Computed values

HSE03 run on MgCoO2 (space group R-3m) finished: maximum atom-resolved spin moment = 2.623 Bohr magnetons
DFT (PBE) run on CdInGaO4 (space group Imma, #74) finished: longest Cd–X distance (X = first-shell neighbor) = 2.226 Å
vdW-DF-C09 run on CuBiO2 (space group Immm, #71), -0.75% equibiaxial strain in (010) finished: strain energy E_s = 1.081 meV atom⁻¹, mean in-plane normal stress in the tension-positive convention = -1.430 GPa
DFT (PBE) run on Ir5Sn7 (space group I4mm, #107), -4.5% biaxial (001) strain at constant perpendicular cell length finished: average nearest-neighbor distance = 2.584 Å, minimum distance from Sn to its nearest neighbors = 2.537 Å, longest Sn–X distance (X = first-shell neighbor) = 3.278 Å
DFT (PBE) run on δ3-molybdenum mononitride finished: cell volume per atom = 10.1 Å^3/atom; vs expt.: volume 10.01 Å³/atom (diffraction)
r²SCAN+D3(BJ) run on ZrSnSe4 (space group C2/m, #12), +2% strain along the [001] axis, no transverse cell relaxation finished: density of electronic states g(E) within roughly 0.2 eV on either side of the Fermi level = 0.169 states/eV per atom, strain energy E_s = 2.849 meV atom⁻¹, uniaxial stress σ (positive in tension) = 1.772 GPa
GFN1-xTB (tight binding) run on ordered Sn0.5Ge0.5 (space group Imm2, #44), +1% equibiaxial strain in (001) finished: cell volume per atom = 28.4 Å^3/atom
DFT (PBEsol) run on ScGaAl2O6 (space group P-3m1, #164) (remark: without LO-TO splitting) finished: highest phonon wavenumber at q = 0 (without LO–TO splitting) = 751 cm⁻¹
CHGNet 0.3.0 (machine-learned potential) run on MgZrOs2C4 (space group P4mm, #99), +1% equibiaxial strain in (110) finished: cell volume per atom = 12.3 Å^3/atom
DFT-LDA run on LaZnSbO (space group P4/nmm, #129) finished: crystallographic density D_x = 7.066 g cm⁻³, average nearest-neighbor distance = 2.526 Å, unit-cell parameter a = 4.154 Å, cell parameter along the c axis = 9.316 Å, avg. NN distance at the La site (4 neighbors) = 2.372 Å; vs expt.: a = 4.226, c = 9.538 Å (powder, 293 K, X-ray diffraction)
DFT (PBE) run on Cu3Co2Ni3 (space group P-4m2, #115) finished: density of electronic states g(E) within roughly 0.2 eV on either side of the Fermi level = 1.190 states/eV per atom, degree of spin polarisation around E_F = -70.39 %, maximum atom-resolved spin moment = 1.607 Bohr magnetons
DFT (PBE) run on hexagonal caesium magnesium chloride, +0.75% uniaxial deformation along [0001] finished: m_h* (harmonic average over directions) = 2.364 mₑ, strain energy E_s = 0.179 meV atom⁻¹, uniaxial stress σ (positive in tension) = 0.355 GPa
r2SCAN meta-GGA run on cerium hexaboride (space group Pm-3m, #221) (remark: without LO-TO splitting) finished: highest phonon wavenumber at q = 0 (without LO–TO splitting) = 1298 cm⁻¹; vs expt.: highest zone-centre phonon 1271 cm⁻¹ (single crystal, 300 K, Raman scattering)
LAK run on Au2CuInSn4 (space group P2/m, #10) finished: density of electronic states g(E) within roughly 0.2 eV on either side of the Fermi level = 0.385 states/eV per atom
DFT (PBE) run on TiSi2O6 (space group C222, #21), at 2 gigapascals finished: cell volume per atom = 15.6 Å^3/atom
r2SCAN meta-GGA run on NbRu2Al (space group P4/mmm, #123), [110]–[001] shear strain: +6.75% finished: lowest ω_opt(Γ) (< 0 if imaginary) = 160.9 cm⁻¹